First-principles data

| Formula | Symmetry | Case | Method | Result | experiment |
|---|---|---|---|---|---|
| pyrite-type PtAs2 | - | (100) surface plane | DFT (r2SCAN) | ionization energy 5.3 eV | - |
| Na2Ho3Ir4Sn4Si6 | P4/mbm | - | DFT (PBEsol) | bulk modulus 99 GPa | - |
| Mn2NiSn | F-43m | - | DFT (r2SCAN) | energy of formation -0.1 eV/atom | - |
| BeZrN2 | P3m1 | - | hybrid DFT (HSE06) | calculated least direct gap 3.61 eV; calculated band gap with spin-orbit coupling 2.95 eV | - |
| MgAlO(BO3) | Pnma | - | hybrid DFT (HSE06) | calculated least direct gap 6.46 eV | - |
| MgSnN2 | Fd-3m | - | r²SCAN+rVV10 | calculated band gap 2.5 eV | MgSnN2 (alloy, Fm-3m): band gap 2.3 eV |
| B8O | R3m | - | DFT (r2SCAN) | calculated band gap 2.5 eV | - |
| Li6Mg5Sb4O16F4 | I-4 | - | DFT (r2SCAN) | density 4.18 g/cm³; cohesive energy 4.54 eV/atom | - |
| Fe3NiP3 | Pnma | (410) surface | RPBE | adsorption energy of H by RPBE -0.50 eV; adsorption energy of OH by RPBE -0.82 eV; adsorption energy of H less that of OH by RPBE 0.31 eV | - |
| Mg3Ge2Te2 | P-3m1 | - | r²SCAN+rVV10 | shear modulus 22 GPa; Young's modulus 56 GPa | - |
| Zr3AlC | Pm-3m | - | the RPA on the rivals' mixture (on r²SCAN's orbitals) | energy above the rivals' mixture by the RPA 71 meV per atom | - |
| PdBi3 | Im-3 | - | DFT (r2SCAN) | energy of formation -0.1 eV/atom | - |